Q: What does SevenNet-l3i5 (machine-learned potential) give for HfSiCSn (space group P3m1, No. 156)?
A: The mean atomic volume is 19.3 Å³ per atom.

Task: estimate the PBEsol+D3(BJ) result for ordered In0.5Ga0.5N (space group P3m1, No. 156).
Answer: mean atomic volume 13.3 Å³ per atom

Q: What does PBEsol give for SnHfO3 (space group Pm-3m) (remark: doubtful)?
A: The mean atomic volume is 13.7 Å³ per atom.

Task: estimate the mBJ result for TiSi2O6 (space group C2, No. 5) (P = 2.5 GPa).
Answer: theoretical lowest direct bandgap 5.188 eV

Task: estimate the LDA result for germanium(II) sulfide (space group P6_3mc, No. 186).
Answer: mean atomic volume 23.3 Å³ per atom
When GeS (Pnma) is measured, the volume is 20.48 Å³/atom (diffraction).

Q: What does PET-OMat-S (machine-learned potential) give for Cd4N6ICl (space group C2) (remark: doubtful: it relaxed to a cell whose proportions differ from the given one's by over 8%)?
A: The mean atomic volume is 16.2 Å³ per atom.

Task: estimate the PET-OMAD-S (machine-learned potential) result for Nb2CN (space group I4/mmm).
Answer: mean atomic volume 10.8 Å³ per atom

Q: What does PBEsol give for LaGa2 (space group P6/mmm, No. 191) ((0001)-plane biaxial strain: +1%)?
A: The mean atomic volume is 23.5 Å³ per atom.
Experimentally, unstrained LaGa2 (P6/mmm) has a volume of 23.71 Å³/atom (diffraction).

Q: What does PBE+D3 give for Mg3ZnSe4 (space group Cmmm) (remark: without LO-TO splitting)?
A: The highest-frequency Γ mode without LO–TO splitting is 325 1/cm.

Task: estimate the PBEsol result for Mn2PtPd2Ni3 (space group Pmm2).
Answer: density 11.40 g cm⁻³, average nearest-neighbor distance 2.562 Å, unit-cell parameter a 3.652 Å, b 3.724 Å, unit-cell parameter c 7.428 Å and average nearest-neighbor distance at the 12-coordinate Mn site 2.615 Å

Q: What does SevenNet-l3i5 (machine-learned potential) give for ZrSeS (space group P2_13, No. 198)?
A: The mean atomic volume is 22.6 Å³ per atom.

Q: What does SCAN give for titanium orthosilicate (space group Cmmm, No. 65)?
A: The directionally averaged hole effective mass (harmonic mean) is 1.774 m₀.

Task: estimate the PBE result for tetragonal barium titanium oxide ((001) biaxial strain, ε∥ = +2%, ε⊥ = 0).
Answer: E_strain 11.18 meV atom⁻¹ and mean in-plane normal stress in the tension-positive convention 6.470 GPa

Task: estimate the r²SCAN result for FeCoPdNi (space group Pmmm, No. 47) (ε_[100] = -3%, uniaxial).
Answer: near-Fermi-level density of states (DOS, window half-width ≈ 0.2 eV) 0.451 states/eV per atom, avg. Fermi velocity vF 4.817 10⁵ m/s, spin polarization near the Fermi level -38.53 % and highest spin magnetic moment among all atomic sites 3.095 μB

Task: estimate the PBE result for WC-type niobium mononitride.
Answer: mean atomic volume 10.9 Å³ per atom
As measured, NbN (P-6m2) has a volume of 10.44 Å³/atom (diffraction).

Q: What does PBE+D3(BJ) give for beta-gallium monosulfide (space group P6_3/mmc, No. 194) (initial space group P63/mmc)?
A: The E − E(P63mc) is 0.21 meV atom⁻¹.

Q: What does PBE+D3(BJ) give for BaCaH4 (space group Pmn21) (on the lattice of SrCaH4)?
A: The theoretical lowest direct bandgap is 2.935 eV.

Q: What does LDA give for ZrCr2MoN4 (space group P3m1, No. 156) (remark: not the ground state; doubtful: the run may have ended in a false, metastable or unconverged electronic or spin state)?
A: The near-Fermi-level density of states (DOS, window half-width ≈ 0.2 eV) is 0.692 states/eV per atom, the spin polarization near the Fermi level is 0.21 % and the highest spin magnetic moment among all atomic sites is 1.438 μB.

Q: What does PET-OMat-S (machine-learned potential) give for GaIn2Sb3 (space group P3m1, No. 156)?
A: The elastic stiffness constant C44 is 16.19 GPa.

Q: What does PBEsol give for ordered Cd0.5Zn0.5S (space group P3m1, No. 156) (ε_[11-20] = +3%, uniaxial)?
A: The directionally averaged hole effective mass (harmonic mean) is 0.364 m₀.

Task: estimate the r²SCAN result for Ni2VSb (space group Fm-3m).
Answer: magnetization M 0.54 μB/atom

Task: estimate the bond-order (force field) result for Cd3SeTe2 (space group P3m1) (+1% uniaxial strain along [0001]).
Answer: mean atomic volume 31.9 Å³ per atom

Q: What does MACE-MPA-0 (machine-learned potential) give for HfZr3Si4Se4 (space group I4mm, No. 107) (remark: doubtful: it relaxed to a cell whose proportions differ from the given one's by over 8%)?
A: The mean atomic volume is 18.5 Å³ per atom.

Task: estimate the PBEsol result for Ag5NiSn2 (space group Pm, No. 6) ((100) biaxial strain, ε∥ = +1%, ε⊥ = 0).
Answer: average nearest-neighbor distance 2.819 Å, minimum first-shell coordination distance d_min of Sn 2.765 Å and longest Sn–X distance (X = first-shell neighbor) 3.122 Å

Q: What does PET-OMAD-S+D3(BJ) (machine-learned potential) give for GaAl2As3 (space group Imm2, No. 44) (P = 3 GPa)?
A: The mean atomic volume is 21.3 Å³ per atom.

Q: What does PBE+U give for SnSiO4 (space group F-43m)?
A: The theoretical lowest direct bandgap is 2.265 eV.

Q: What does PBEsol give for Sr2RuTaO6 (space group P4/mmm, No. 123)?
A: The near-Fermi-level density of states (DOS, window half-width ≈ 0.2 eV) is 0.278 states/eV per atom, the spin polarization near the Fermi level is -31.21 % and the highest spin magnetic moment among all atomic sites is 0.754 μB.

Q: What does PET-OMat-S (machine-learned potential) give for Li2NiW2O8 (space group P-1, No. 2) ((010)-plane biaxial strain: -1%)?
A: The E_strain is 1.487 meV atom⁻¹ and the mean in-plane normal stress in the tension-positive convention is -2.222 GPa.

Q: What does MACE-MPA-0 (machine-learned potential) give for Zn2GaAl3O8 (space group Cm) (+3% uniaxial strain along [010])?
A: The E_strain is 4.223 meV atom⁻¹ and the longitudinal stress in uniaxial tension (+) or compression (−) is 4.310 GPa.

Task: estimate the r²SCAN result for Mo4AlC3 (space group P63/mmc).
Answer: mean atomic volume 12.1 Å³ per atom

Q: What does PBE+D3(BJ) give for selenium monosulfide (space group C2, No. 5) (C2 ordering, 33% unlike pairs)?
A: The E_f is -0.02 eV/atom.

Q: What does PET-OMat-S (machine-learned potential) give for Zr2TaTiSi4 (space group Pm, No. 6) (ε_[100] = +2%, uniaxial)?
A: The mean atomic volume is 16.6 Å³ per atom.